Calculated properties

DFT-r2SCAN run on A15 IrNb3 finished: degree of cancellation of the positive thermal expansivity contribution by negative-γ phonon modes at T = 300 K (r2SCAN meta-GGA) = 0.00 %, mean linear thermal expansion coefficient at 300 K within the full quasi-harmonic approximation (r2SCAN) = 5.4 ×10⁻⁶ K⁻¹, r2SCAN thermal pressure coefficient in the high-temperature limit = 3.77 MPa/K
DFT-r2SCAN run on Bi2AsS2 in No. 12, temperature: 600, carriers: electrons, doping: 19 finished: AMSET electron mobility along the second-best axis at 600 K = 18 cm²/Vs, relative contribution of polar optical phonons to electron scattering in the pure crystal at 600 K = 92 %, electron POP scattering rate at 600 K (undoped crystal) = 124.4 per ps, μe (n = 10¹⁹ cm⁻³, 600 K, AMSET) = 33 cm²/Vs, electrical conductivity σ calculated with AMSET for 10¹⁹ cm⁻³ electron doping at 600 K = 166 S/cm, n-type PF_max at 600 K (AMSET, best axis) = 32.6 μW/(cm K²)
r²SCAN+rVV10 run on As2OSe2 in No. 2 finished: K0 = 20 GPa
a photodiode's simulation (drift-diffusion, with HSE06's gap and AMSET on r²SCAN's bands) run on CaTeO3 in P21 finished: bandwidth (BW) as a photodiode = 0.26 GHz, bandwidth-efficiency product = 0.13 GHz, saturation photocurrent per unit area = 110.5 A/cm², photodiode quantum efficiency (QE) at 266 nm = 50 %
r²SCAN+rVV10 run on RbSbBrF3 in No. 2, (1 0 0) surface plane finished: γ_surf = 0.29 J/m²
DFT-PBEsol run on Ru2LaSi2 in No. 139, (1 0 5) surface plane finished: γ_surf = 1.75 J/m²
r²SCAN+rVV10 run on SrLi2SiTe4 in No. 121 finished: phonon thermal conductivity κph in the direction where it is highest, from the Boltzmann equation with r2SCAN at 300 K = 1.57 W/(m·K)
DFT-HSE06 run on PdGeF6 in R-3 finished: ω_max(Γ) in HSE06 without LO-TO splitting = 652 cm^-1, band strength A of the most intense infrared absorption with the HSE06 hybrid functional = 937 km/mol per formula unit, summed intensity of all IR-active modes per unit volume with the HSE06 hybrid functional = 21.36 km/mol per Å³, HSE06 IR intensity ratio I_max/ΣI = 41 %, wavenumber of the most intense infrared band calculated with HSE06 = 577 cm^-1
DFT-r2SCAN run on LaYO4 in No. 8 finished: K0 = 141 GPa
r²SCAN+rVV10 run on La10C4I15 in P-1 finished: atomic volume = 35.6 Å³ per atom
DFT-r2SCAN run on AlCuZr4 in No. 187, (11-24) surface plane (remark: perhaps lowered by a distortion) finished: γ_surf = 1.80 J/m²
Boltzmann equation in the hybrid HSE06 run on bismuth tungsten oxide in No. 41 finished: coherence fraction κC/κL at 300 K (HSE06, BTE) = 23.94 %, κL anisotropy (max/min) at 300 K from the HSE06 phonon BTE = 2.02, smallest eigenvalue of κ_lat (HSE06, phonon BTE, T = 300 K) = 1.27 W/(m·K), phonon ⟨Γ/ω⟩ at 300 K (HSE06, BTE) = 3.82 %, orientation-averaged phonon thermal conductivity at 300 K calculated with the HSE06 hybrid functional = 2.05 W/(m·K)
DFT-r2SCAN run on Zr3AlN2 in No. 194 finished: volumetric mass density = 6.11 g/cm^3, energy above the convex hull of competing phases = 46 meV atom⁻¹, cohesive energy Ec = 6.48 eV/atom, density of states at the Fermi level = 0.39 per eV per atom
DFT-r2SCAN run on elemental iron in No. 229, no spin finished: formation energy = 1.06 eV/atom
r²SCAN+U, with HSE06's ε∞ run on MnMgF5 in No. 2 finished: maximum zone-center phonon frequency with LO-TO splitting = 760 cm^-1, static birefringence = 0.47
r²SCAN0 run on Al9Si2O19B in No. 31 finished: magnetization M = 0.00 μB per atom
DFT-r2SCAN run on ferrous dititanate in No. 63 finished: magnetization M = 0.00 μB per atom
DFT-r2SCAN run on Ga2GeO5 in P-1, temperature: 300 finished: lattice thermal conductivity along [001] at 300 K obtained by solving the BTE with r2SCAN force constants = 10.52 W/(m·K)
DFT-r2SCAN run on ScHfRuRh in F-43m finished: volumetric mass density = 10.64 g/cm^3, cohesive energy Ec = 6.46 eV/atom, density of states at the Fermi level = 0.264 per eV per atom
strained cells' stresses (r²SCAN) run on MgAg2GeS4 in No. 7, temperature: 600, bands: hse06, carriers: electrons, doping: 19 finished: P-wave modulus (AMSET input) = 81 GPa
DFT-r2SCAN run on Au4Cr in No. 87, (3 0 1) surface plane finished: work function Φ = 4.69 eV
G0W0@r²SCAN, with spin-orbit coupling where it matters, at 300 K run on Na2ZnPtO4 in P2/c, start: r²SCAN, carriers: electrons finished: electron DOS effective mass (G0W0) = 2.65 mₑ
r²SCAN+rVV10 run on Si2TeS2 in Cc finished: atomic volume = 30.2 Å³ per atom
DFT-r2SCAN run on YbC6 in No. 194 finished: volumetric mass density = 5.70 g/cm^3, energy above the convex hull of competing phases = 61 meV atom⁻¹, cohesive energy Ec = 6.88 eV/atom, density of states at the Fermi level = 0.25 per eV per atom
r²SCAN+rVV10 with the gap of G0W0@r²SCAN, with independent particles run on Zn3CdSe4 in No. 215, gap: G0W0, wavelength: 532, pitch: 239, height: 266 finished: film refractive index at 532 nm = 2.68, optical constant k of the film at 532 nm = 0.00
DFT-HSE06 run on CdMgO2 in No. 26 finished: atomic volume = 13.9 Å³ per atom
DFT-r2SCAN run on rock-salt indium mononitride finished: lattice thermal conductivity κa at 300 K from r2SCAN BTE calculations = 14.57 W/(m·K), b-axis lattice thermal conductivity at 300 K from the Boltzmann transport equation with r2SCAN = 14.57 W/(m·K), lattice thermal conductivity along [001] at 300 K obtained by solving the BTE with r2SCAN force constants = 14.57 W/(m·K), mean free path above which phonons carry half of the heat at 300 K (Boltzmann transport, r²SCAN) = 56.7 nm, r2SCAN-BTE orientationally averaged lattice thermal conductivity at 300 K in the isotopically pure limit = 14.58 W/(m·K), 4ph scattering rate Γ_4ph normalised by the total rate for heat-carrying modes at 300 K (BTE with r2SCAN force constants) = 9.0 % [observed: InN (P63mc): thermal conductivity = 1.2 W/(cm K), thermal conductivity = 120 W/(m K) (295 K)]
DFT-r2SCAN run on SnGa2Te in No. 122 finished: e-ph coupling parameter for 0.1 doped holes per atom using the r²SCAN functional = 0.61, Allen–Dynes log-average phonon frequency (0.1 holes/atom, r2SCAN) = 10.1 meV, superconducting Tc from an anisotropic r2SCAN calculation at a hole concentration of 0.1 per atom = 2.5 K, r2SCAN-calculated critical temperature for superconductivity at a hole doping level of 0.1 per atom = 2.5 K
DFT-r2SCAN run on PrSr2SbO6 in No. 14 finished: phonon thermal conductivity κph in the direction where it is highest, from the Boltzmann equation with r2SCAN at 300 K = 2.77 W/(m·K)
r²SCANh, of the electrons alone, at long wavelengths run on Mo3SrO10 in No. 14 finished: optical birefringence = 0.255, index of refraction (n) = 2.055
HSEsol run on ZnBaS2 in No. 62 finished: calculated energy band gap = 2.76 eV
DFT-r2SCAN run on Zr2ScN3 in No. 71, spin-orbit: if heavy finished: ω_log (r2SCAN, with any SOC correction) = 36.9 meV, intrinsic London penetration depth from r²SCAN, with any correction for spin-orbit coupling = 35 nm, intrinsic coherence length ξ0 (r²SCAN, SOC-corrected where applicable) = 241 nm, r2SCAN Fermi-surface spread of the superconducting gap Δk, including any spin-orbit correction = 54 %, r2SCAN λ⟨ω²⟩ with spin-orbit correction where applied = 1035 meV²